DFT results

ordered Mg0.5Cd0.25Zn0.25O (R-3m), at 15 GPa by DFT-r2SCAN → unit cell dimension a 2.989 Å, unit-cell parameter c 29.73 Å, theoretical density 6.290 g/cm^3, mean nearest-neighbor separation 2.092 Å, minimum first-shell distance around Zn 2.107 Å, longest center-to-vertex distance in the Zn coordination polyhedron 2.107 Å
PtK2S2 (Cmc2_1), at 1 GPa by DFT-r2SCAN → unit cell dimension a 3.611 Å, lattice constant b 11.46 Å, unit-cell parameter c 11.73 Å, theoretical density 4.619 g/cm^3, mean nearest-neighbor separation 2.681 Å, minimum first-shell distance around K 3.097 Å
ScGeTe3 (P-31m) by rVV10 → unit cell dimension a 7.188 Å, unit-cell parameter c 7.111 Å, theoretical density 5.222 g/cm^3, mean nearest-neighbor separation 2.672 Å
Au5Sn (R32) by DFT-r2SCAN → unit cell dimension a 5.130 Å, unit-cell parameter c 14.52 Å, theoretical density 16.61 g/cm^3, mean nearest-neighbor separation 2.930 Å, minimum first-shell distance around Sn 2.962 Å, longest center-to-vertex distance in the Sn coordination polyhedron 2.971 Å; vs observed: a = 5.092, c = 14.333 Å (diffraction), density = 17.08 g/cm³ (ζ', hcp)
ordered Mg0.25Cd0.25Zn0.5Se0.5S0.5 (C2), -1.5% biaxial strain in the (001) plane by DFT-HSE06 → unit cell dimension a 12.68 Å, lattice constant b 5.623 Å, unit-cell parameter c 5.802 Å, theoretical density 4.374 g/cm^3, mean nearest-neighbor separation 2.417 Å, minimum first-shell distance around Se 2.471 Å
Zn5MgS3Se3 (P3m1) by DFT-r2SCAN → unit cell dimension a 3.937 Å, unit-cell parameter c 19.38 Å, theoretical density 4.367 g/cm^3, mean nearest-neighbor separation 2.375 Å
V4NbZr (F-43m), -1% uniaxial strain along [111] by DFT-r2SCAN → unit cell dimension a 7.227 Å, theoretical density 6.828 g/cm^3, mean nearest-neighbor separation 2.682 Å, minimum first-shell distance around V 2.535 Å, longest center-to-vertex distance in the V coordination polyhedron 2.572 Å, strain averaged over the two transverse directions 0.515 %
AlCu2Ti (P6_3/mmc) by DFT-r2SCAN → unit cell dimension a 4.107 Å, unit-cell parameter c 7.587 Å, theoretical density 6.050 g/cm^3, mean nearest-neighbor separation 2.482 Å
Pt6MoMg (P4/mmm) by DFT-r2SCAN → unit cell dimension a 3.933 Å, unit-cell parameter c 7.866 Å, theoretical density 17.62 g/cm^3, mean nearest-neighbor separation 2.753 Å
MoW2GeC4 (P3m1), +0.5% biaxial strain in the (11-20) plane by DFT-r2SCAN → unit cell dimension a 3.182 Å, unit-cell parameter c 11.59 Å, theoretical density 9.600 g/cm^3, mean nearest-neighbor separation 1.993 Å, minimum first-shell distance around C 1.944 Å, longest center-to-vertex distance in the C coordination polyhedron 2.099 Å
CuAu-ordered Ga0.5Al0.5N, at 10 GPa by DFT-r2SCAN → unit cell dimension a 3.095 Å, unit-cell parameter c 4.355 Å, theoretical density 4.963 g/cm^3, mean nearest-neighbor separation 1.878 Å, minimum first-shell distance around N 1.863 Å, longest center-to-vertex distance in the N coordination polyhedron 1.922 Å
lead zirconium oxide (PbZrO3) (P2_1/m), at 12 GPa by DFT-r2SCAN → unit cell dimension a 5.459 Å, lattice constant b 3.383 Å, unit-cell parameter c 6.948 Å, theoretical density 9.011 g/cm^3, mean nearest-neighbor separation 2.116 Å, minimum first-shell distance around Zr 2.063 Å; vs observed: PbZrO3 (Pbam) at ambient pressure: density = 8.3 g/cm³
Y2AsN (P4/mmm), at 2.5 GPa by DFT-r2SCAN → unit cell dimension a 3.803 Å, unit-cell parameter c 5.412 Å, theoretical density 5.660 g/cm^3, mean nearest-neighbor separation 2.689 Å, minimum first-shell distance around As 2.689 Å, longest center-to-vertex distance in the As coordination polyhedron 2.706 Å
Pb3Si3Ge2 (Pmm2) by DFT-r2SCAN (remark: doubtful: two programs disagree under PBEsol) → unit cell dimension a 4.130 Å
AlNi2 (I4/mcm), at 8 GPa by DFT-r2SCAN → unit cell dimension a 5.282 Å, unit-cell parameter c 4.896 Å, theoretical density 7.021 g/cm^3, mean nearest-neighbor separation 2.311 Å, average Al-site bond length (10 nearest neighbors) 2.367 Å
In2TlCsI4 (P2/m), +1% uniaxial strain along [010] by DFT-r2SCAN → unit cell dimension a 8.806 Å, lattice constant b 5.140 Å, unit-cell parameter c 8.821 Å, theoretical density 4.748 g/cm^3, mean nearest-neighbor separation 3.541 Å, minimum first-shell distance around In 3.472 Å
In2Ga2As3Sb (P3m1), at 1 GPa by DFT-r2SCAN → unit cell dimension a 4.202 Å, unit-cell parameter c 13.99 Å, theoretical density 5.555 g/cm^3, mean nearest-neighbor separation 2.541 Å, minimum first-shell distance around In 2.600 Å, longest center-to-vertex distance in the In coordination polyhedron 2.802 Å
ordered In0.5Al0.5As0.75Sb0.25 (Pmm2) by DFT-r2SCAN → unit cell dimension a 4.233 Å, lattice constant b 4.255 Å, unit-cell parameter c 12.02 Å, theoretical density 4.833 g/cm^3, mean nearest-neighbor separation 2.551 Å
Co4NiTa (F-43m) by DFT-r2SCAN → unit cell dimension a 6.587 Å, theoretical density 11.05 g/cm^3, mean nearest-neighbor separation 2.462 Å
2H-tungsten(IV) selenide, +1.5% biaxial strain in the (0001) plane by r²SCAN+rVV10 → unit cell dimension a 3.349 Å, unit-cell parameter c 13.06 Å, theoretical density 8.945 g/cm^3, mean nearest-neighbor separation 2.541 Å, minimum first-shell distance around Se 2.541 Å, longest center-to-vertex distance in the Se coordination polyhedron 2.541 Å; vs observed: unstrained WSe2 (2H, P63/mmc): density = 9.4 g/cm³; unstrained WSe2 (P63/mmc): a = 3.28 Å
HgF2 (Pnma), +3% uniaxial strain along [100] by DFT-HSE06 → unit cell dimension a 6.058 Å, lattice constant b 3.722 Å, theoretical density 9.741 g/cm^3, mean nearest-neighbor separation 2.338 Å, minimum first-shell distance around F 2.334 Å, longest center-to-vertex distance in the F coordination polyhedron 2.428 Å
SnSe2O6 (P21/c), -1.2% biaxial strain in the (100) plane by DFT-HSE06 → unit cell dimension a 4.847 Å, lattice constant b 8.476 Å, unit-cell parameter c 7.102 Å, theoretical density 4.547 g/cm^3, mean nearest-neighbor separation 1.731 Å, minimum first-shell distance around O 1.685 Å; vs observed: SnSe2O6 (P21/c): a = 4.784, b = 8.529, c = 6.943 Å (single crystal, single-crystal X-ray diffraction, on the paper's own axes); unstrained SnSe2O6 (β, monoclinic, P21/c): density = 4.68 g/cm³ (single crystal, calculated from X-ray cell)
CaSr2O3 (P-3m1) by DFT-r2SCAN → unit cell dimension a 3.569 Å, unit-cell parameter c 8.763 Å, theoretical density 4.523 g/cm^3, mean nearest-neighbor separation 2.511 Å
Mg3Cd3SeTe5 (P3m1) by DFT-r2SCAN → unit cell dimension a 4.550 Å, unit-cell parameter c 22.29 Å, theoretical density 4.684 g/cm^3, mean nearest-neighbor separation 2.769 Å
MoW3O12 (Pm), -0.8% biaxial strain in the (001) plane by DFT-HSE06 → unit cell dimension a 3.891 Å, lattice constant b 7.331 Å, unit-cell parameter c 7.746 Å, theoretical density 6.309 g/cm^3, mean nearest-neighbor separation 1.773 Å, minimum first-shell distance around W 1.740 Å
AlCs2H5 (P4/mmm) by DFT-r2SCAN → unit cell dimension a 6.412 Å, unit-cell parameter c 3.873 Å, theoretical density 3.106 g/cm^3, mean nearest-neighbor separation 2.079 Å
CuAg3 (P4/mmm) by DFT-r2SCAN → unit cell dimension a 2.860 Å, unit-cell parameter c 7.760 Å, theoretical density 10.13 g/cm^3, mean nearest-neighbor separation 2.733 Å
Mg2NH (R-3m) by DFT-r2SCAN → unit cell dimension a 3.168 Å, unit-cell parameter c 15.24 Å, theoretical density 2.393 g/cm^3, mean nearest-neighbor separation 2.165 Å
ordered SrNiSi2.5Ge0.5 (Amm2) by DFT-r2SCAN → unit cell dimension a 5.925 Å, lattice constant b 5.934 Å, unit-cell parameter c 9.864 Å, theoretical density 4.843 g/cm^3, mean nearest-neighbor separation 2.491 Å, minimum first-shell distance around Si 2.313 Å
GeSi2 (I4_1/amd) by DFT-r2SCAN → unit cell dimension a 3.896 Å, unit-cell parameter c 16.51 Å, theoretical density 3.414 g/cm^3, mean nearest-neighbor separation 2.373 Å, minimum first-shell distance around Ge 2.397 Å, longest center-to-vertex distance in the Ge coordination polyhedron 2.397 Å
NiW3B4 (Cm) by DFT-r2SCAN → unit cell dimension a 6.491 Å, lattice constant b 6.030 Å, unit-cell parameter c 4.328 Å, theoretical density 13.58 g/cm^3, mean nearest-neighbor separation 2.033 Å, ∠(a, c) of the conventional cell 109.3 °
GaAgMg2Te4 (I-42m), +4.5% uniaxial strain along [001] by DFT-HSE06 → unit cell dimension a 6.332 Å, unit-cell parameter c 13.04 Å, theoretical density 4.679 g/cm^3, mean nearest-neighbor separation 2.709 Å, minimum first-shell distance around Mg 2.806 Å, longest center-to-vertex distance in the Mg coordination polyhedron 2.806 Å